Computed values

C3H12AlN (R3m), fixed C3H12GaN cell | LDA | effective mass of electrons 1.37 m_0
Ga2InBP4 (R3m) | r2SCAN | atomic volume 19.4 Å³ per atom
Zr2CaBaO6 (P4/mmm), fixed BaCaTi2O6 cell | HSE06 | theoretical band gap Eg 5.14 eV
Pt3Rb2S4 (Fmmm), (001) in-plane biaxial strain of -3%, no out-of-plane cell relaxation | LDA | theoretical band gap Eg 1.07 eV
RhCs2F6 (P-3m1) | LDA (remark: doubtful: it includes the strain energy of another functional's geometry) | formation energy per atom -2.41 eV/atom
RbLiGeF6 (P312) | PBEsol (remark: doubtful) | hole effective mass (harmonic mean over directions) 7.798 m_0
ZnNi2Co (P4/mmm) | PET-OMat-S (machine-learned potential) (remark: without LO-TO splitting) | highest-frequency Γ mode without LO–TO splitting 268 cm⁻¹
lithium aluminum disulfide (R3m) | PET-MAD-S 1.6 (machine-learned potential) (remark: without LO-TO splitting) | highest-frequency Γ mode without LO–TO splitting 510 cm⁻¹
MoTl2Br5I (I4mm) | r2SCAN | DOS within ~0.2 eV of EF 0.396 states/eV per atom | spin polarization near EF 100 % | highest spin magnetic moment among all atomic sites 1.761 Bohr magnetons
ordered GaAs0.5Sb0.5 (P3m1), fixed Ga2PSb cell | HISS | theoretical band gap Eg 0.51 eV [measured: unstrained GaAs0.5Sb0.5 (alloy, F-43m): band gap 0.81 eV]
Tl5CoFe4 (P4/mmm) | LDA | atomic volume 15.8 Å³ per atom
VAu3SSe3 (R3m) | PBEsol | lowest optical-branch frequency at the BZ center (negative for an imaginary mode) 31.62 cm⁻¹
CO (Pnma), at 0.5 GPa | GW (G0W0@HSE06) | theoretical band gap Eg 11.41 eV
WFeNi6 (P4/mmm), at 2.5 GPa | PBEsol | volumetric strain -1.006 %
Ga3In3Sb5As (Pm) | PBEsol | atomic volume 32.1 Å³ per atom
CuSi2 (Fm-3m) | AM05+SOC | DOS within ~0.2 eV of EF 0.370 states/eV per atom
C5H10N10O2 (P-1) | rVV10 (remark: doubtful: the cell isn't fully relaxed) | atomic volume 10.1 Å³ per atom [measured: volume 10.41 Å³/atom (100 K, diffraction)]
ytterbium(II) iodide (Pnma) | PBEsol (remark: doubtful) | theoretical direct gap Eg,dir 0.653 eV
CuLi3I4 (Amm2) | PET-OMat-S (machine-learned potential) | lowest optical-branch frequency at the BZ center (negative for an imaginary mode) 29.09 cm⁻¹
GeSbS (C2/m) | rev-vdW-DF2 | formation energy per atom -0.16 eV/atom
Li2AuSb (F-43m), -0.75% uniaxial strain along [110] | PBEsol | DOS within ~0.2 eV of EF 0.084 states/eV per atom | ΔE vs. the undeformed cell 0.165 meV/atom | uniaxial tensile stress (negative in compression) -0.367 GPa
Rb2Te5 (C2/m) | r2SCAN | formation energy per atom -0.65 eV/atom
Ti2VS2Se4 (P3m1), fixed TaTi2S2Se4 cell | v2-sregTM | theoretical band gap Eg 0.00 eV
AlCo6Ni (P4/mmm) | r2SCAN | DOS within ~0.2 eV of EF 0.799 states/eV per atom | spin polarization near EF -68.88 % | Hill shear modulus 69.96 GPa | aggregate Young's modulus Y (VRH) 185.9 GPa | second-order elastic constant C11 201.4 GPa | second-order elastic constant C12 174.7 GPa
Sn3Cd2MgO6 (P4mm) | r²SCAN+rVV10 | formation energy per atom -1.37 eV/atom
V4C2InSn (P-6m2), fixed V4C2SnGe cell | AM05 | DOS within ~0.2 eV of EF 0.676 states/eV per atom
bismuth tetroxide (I41/amd) | PBEsol | DOS within ~0.4 eV of EF 0.302 states/eV per atom | energy difference ΔE vs. the rutile-type polymorph 15.72 meV/atom
TaBa2O4 (I4/mmm), -0.8% axial strain in the [001] direction | HSE12s | atomic volume 15.7 Å³ per atom
BiSnAu (I4mm) | r²SCAN+SOC | DOS within ~0.2 eV of EF 0.428 states/eV per atom
C18H12N4 (P-1) | rVV10 | atomic volume 10.5 Å³ per atom [measured: volume 11.19 Å³/atom (295 K, diffraction)]
corundum-type Ta2Mg4O9 (P-3c1), -1% (11-20) biaxial strain | PBEsol | lattice strain Δd/d0 of the (11-20) planes 0.733 %
InNi2CuSb (P3m1) | r2SCAN | DOS within ~0.2 eV of EF 0.343 states/eV per atom | Hill shear modulus 52.59 GPa | aggregate Young's modulus Y (VRH) 138.6 GPa | second-order elastic constant C11 210.3 GPa | second-order elastic constant C12 120.4 GPa | second-order elastic constant C13 69.98 GPa